Calculated properties

Q: What does rev-vdW-DF2 give for MoReTe4 (space group P-6m2, #187)?
A: The lattice parameter a is 3.605 angstrom, the cell length c is 13.74 angstrom, the theoretical density is 8.514 g/cm3, the mean nearest-neighbour distance is 2.726 angstrom, the minimum distance from Mo to its nearest neighbors is 2.749 angstrom and the longest Mo–neighbour distance in the first coordination sphere is 2.749 angstrom.

Task: estimate the LAK result for Ga5AlP6 (space group P3m1, #156).
Answer: mean atomic volume 21.0 Å^3/atom

Q: What does DFT (PBEsol) give for Sc3Ta3Al2N2 (space group Amm2)?
A: The mean atomic volume is 15.3 Å^3/atom.

Task: estimate the PET-OMAD-S (machine-learned potential) result for WTiO4 (space group Cmmm, #65) ((100) biaxial strain, ε = -1%).
Answer: mean atomic volume 10.6 Å^3/atom

Task: estimate the PET-OMat-S (machine-learned potential) result for hexagonal close-packed Pb.
Answer: mean atomic volume 32.4 Å^3/atom
Measurements on Pb (P63/mmc) find a volume of 29.31 Å³/atom (diffraction).

Q: What does PBE0@PBE give for a 2D slab of AlN (uniaxial ε = -0.8% along the shortest lattice translation)?
A: The theoretical band-gap energy is 4.83 eV.

Q: What does HSE06 hybrid DFT give for Sn3PtS8 (space group C2/m, #12)?
A: The theoretical smallest valence-to-conduction band gap at the same k-point is 1.810 eV.

Q: What does GW (G0W0@PBE) give for HfTiSi2C4 (space group P3m1, #156) ((0001) biaxial strain, ε = +3%)?
A: The theoretical smallest valence-to-conduction band gap at the same k-point is 1.657 eV.

Task: estimate the r2SCAN meta-GGA result for V5CN4 (space group R-3m, #166) (at a pressure of 9 GPa).
Answer: lattice parameter a 2.882 angstrom, cell length c 35.30 angstrom, theoretical density 6.334 g/cm3, mean nearest-neighbour distance 2.024 angstrom, minimum distance from N to its nearest neighbors 2.024 angstrom and longest N–neighbour distance in the first coordination sphere 2.085 angstrom

Q: What does DFT (PBE) give for Al5Sb3Bi2 (space group R3m, #160)?
A: The mean atomic volume is 31.4 Å^3/atom.

Q: What does HSEsol give for Pb2SnTiO6 (space group Pmm2, #25) (under +6.75% shear between [100] and [010])?
A: The theoretical smallest valence-to-conduction band gap at the same k-point is 2.956 eV.

Task: estimate the DFT (PBEsol) result for trirutile FeTa2O6 (magnetic ordering: ferromagnetic).
Answer: max. atomic spin moment ms 3.494 Bohr magnetons
In the lab, FeTa2O6 (P42/mnm) shows an ordered moment of 4.08 μB (for Fe).

Task: estimate the r2SCAN meta-GGA result for Sn3N4 (space group P31c, #159).
Answer: conduction-band effective mass 0.13 mₑ

Task: estimate the rev-vdW-DF2 result for AlOCl (space group P2/c, #13) (in the FeOCl lattice).
Answer: conduction-band effective mass 0.39 mₑ

Task: estimate the DFT (PBEsol) result for Hf3VAlSi3 (space group Pm, #6) (+1.2% uniaxial deformation along [010]).
Answer: longest V–neighbour distance in the first coordination sphere 2.779 angstrom and avg. transverse strain εT -0.386 %

Task: estimate the DFT (PBE) result for wurtzite ZnS (hexagonal wurtzite as starting point) (remark: without LO-TO splitting).
Answer: ω_max(Γ) 322 cm-1
Experimentally, ZnS (F-43m) has a highest zone-centre phonon of 277 cm⁻¹ (Raman scattering at room temperature).

Task: estimate the SevenNet-0 (machine-learned potential) result for Na3Cl2Br (space group P-6m2, #187).
Answer: mean atomic volume 24.8 Å^3/atom

Task: estimate the optB86b-vdW result for Ca2ZrTiO6 (space group I4/m) (on the lattice of Sr2ZrTiO6).
Answer: theoretical smallest valence-to-conduction band gap at the same k-point 2.803 eV

Task: estimate the HSE06@PBE result for SrLaGaO4 (space group I4mm, #107) ((110) biaxial strain, ε = +1.5%).
Answer: theoretical smallest valence-to-conduction band gap at the same k-point 5.373 eV

Task: estimate the r2SCAN meta-GGA result for Hg2SSe (space group Cm, #8).
Answer: theoretical density 7.618 g/cm3, mean nearest-neighbour distance 2.601 angstrom, lattice parameter a 15.86 angstrom, unit-cell parameter b 4.288 angstrom, cell length c 10.22 angstrom and β (conventional cell) 105.5 degrees

Task: estimate the DFT-LDA result for CsCl-type VFe.
Answer: density of states within about 0.2 eV of the Fermi energy 1.519 states/eV per atom, average band velocity magnitude at EF 2.586 10⁵ m/s, spin polarization near EF 56.48 %, G_VRH 49.79 GPa, VRH-averaged elastic modulus E 140.7 GPa and elastic tensor component C11 306.1 GPa
Experiment gives it a shear modulus of 65.6 GPa (ultrasonic pulse-echo).

Q: What does DFT (PBE) give for CdCu3S4 (space group P3m1, #156)?
A: The theoretical density is 4.571 g/cm3, the mean nearest-neighbour distance is 2.300 angstrom, the lattice parameter a is 3.774 angstrom, the cell length c is 12.70 angstrom and the Cu-site bond length averaged over the 4 nearest neighbours is 2.287 angstrom.

Task: estimate the r2SCAN meta-GGA result for ZrGeO4 (space group I-4m2, #119).
Answer: conduction-band effective mass 0.59 mₑ

Task: estimate the r2SCAN meta-GGA result for GeSiO4 (space group Cmmm, #65) (in the SnSiO4 lattice) (remark: without LO-TO splitting).
Answer: ω_max(Γ) 741 cm-1

Task: estimate the DFT (PBE) result for W2MoO9 (space group Cmmm) (+1.12% shear strain between [010] and [100]) (remark: doubtful: the gap is so narrow that the bands may be crossed or inverted).
Answer: theoretical smallest valence-to-conduction band gap at the same k-point 0.875 eV

Task: estimate the PET-OMat-S (machine-learned potential) result for FeNiO3 (space group R-3) (+2% biaxial strain in the (10-10) plane).
Answer: energy relative to the unstrained structure 5.654 meV per atom and half-trace of the in-plane stress tensor (compression negative) 4.245 GPa

Q: What does SevenNet-l3i5 (machine-learned potential) give for cubic perovskite SrHfO3?
A: The mean atomic volume is 14.2 Å^3/atom.

Task: estimate the r2SCAN meta-GGA result for Ge2ZrHfO6 (space group Amm2).
Answer: mean atomic volume 14.0 Å^3/atom

Task: estimate the DFT (PBE) result for NaNbOH3 (space group P-1, #2).
Answer: density of states within about 0.4 eV of the Fermi energy 0.167 states/eV per atom

Q: What does DFT (PBEsol) give for BaPbZr2O6 (space group I4mm, #107) ((001) plane strained biaxially by +1.6%, remaining dimensions unchanged) (remark: doubtful)?
A: The orientationally averaged effective hole mass (harmonic average) is 1.516 mₑ.

Q: What does r2SCAN meta-GGA give for Ga2AlP3 (space group P3m1, #156)?
A: The conduction-band effective mass is 0.39 mₑ.

Task: estimate the DFT (PBEsol) result for Sn2GeSi3As8 (space group Pm, #6).
Answer: theoretical density 4.801 g/cm3, mean nearest-neighbour distance 2.436 angstrom, lattice parameter a 9.519 angstrom, unit-cell parameter b 3.757 angstrom, cell length c 10.10 angstrom and β (conventional cell) 107.9 degrees